Simulation summary

[DFT-r2SCAN] cubic perovskite SrRuO3: K0 = 184 GPa [measured: SrRuO3 (Pnma): bulk modulus = 171.5 GPa (polycrystal, speeds of sound)]
[r²SCAN+rVV10] Eu1 In2 Sn1 Zn1 [#107]: formation enthalpy = -0.40 eV/atom
[DFT-r2SCAN] Mg1 O4 Te1 [#14]: stabilisation energy of the self-trapped hole relative to the delocalised hole = 0.516 eV, separation between the STH level and the top of the valence band = 1.63 eV
[r²SCAN+rVV10] La2 Sb1 Te3 [#115], neutral tellurium vacancy: vacancy-induced change in total magnetic moment = 0.00 Bohr magnetons
[the study of a defect in HSE06 (with r²SCAN's lattice and size correction)] As1 Be2 P3 Sn2 [#5], zinc interstitial: donor ionisation energy EC − ED calculated with HSE06 = 0.32 eV, deepest defect transition level measured from the nearer of the VBM and CBM (HSE06) = 0.64 eV
[r²SCAN, against HSE06's band edges] Bi24 O41 V2 [#16], fluorine substituting for oxygen: donor transition level of the dopant below the conduction-band minimum = 0.94 eV, energy separation between the deepest defect level and the nearest band edge = 0.94 eV, acceptor charge transition level referenced to the VBM = 1.86 eV
[G0W0 from r²SCAN, with the vacuum from r²SCAN] MgZn2O3 [Imm2], (010) surface, against: water: G₀W₀ ionisation potential (IP) = 7.84 eV, depth of the G0W0 quasiparticle conduction band edge below the vacuum level = 4.00 eV
[DFT-r2SCAN] C40 NbSi2: average formation energy E_f for a vacancy set = 2.46 eV
[the study of a defect (r²SCAN+rVV10, against HSE06's band edges)] As1 Sb3 Te6 [#11], hydrogen interstitial: formation energy of the defect with the Fermi level at mid-gap, under growth conditions that favour it = 1.17 eV
[DFT-r2SCAN] Co1 Ge1 Sc1 [#189]: mass density = 6.26 g/cm³, E_hull (compound itself excluded from the hull) = 19 meV/atom, atomization energy per atom = 4.87 eV/atom, N(EF) = 0.26 per eV per atom
[GW (G0W0 from r²SCAN)] AcAlO3 [Pm-3m], start: r²SCAN: calculated VBM–CBM gap = 6.26 eV
[G0W0 from r²SCAN, before the exciton] O8 W2 Zr1 [#15]: calculated Eg (G0W0, no excitonic correction) = 5.60 eV